Crystal	Space group	System	Method	Calculated Eg (direct) [eV]	experiment
rock-salt sodium iodide	-	-	HSE06@PBE	4.462	band gap = 5.9 eV
beta-silicon nitride	P6₃/m	+0.8% biaxial strain in the (11-20) plane	GFN1-xTB (tight binding)	5.213	unstrained Si3N4 (cubic spinel, Fd-3m): band gap = 4.8 eV (powder, soft X-ray absorption and emission spectroscopy)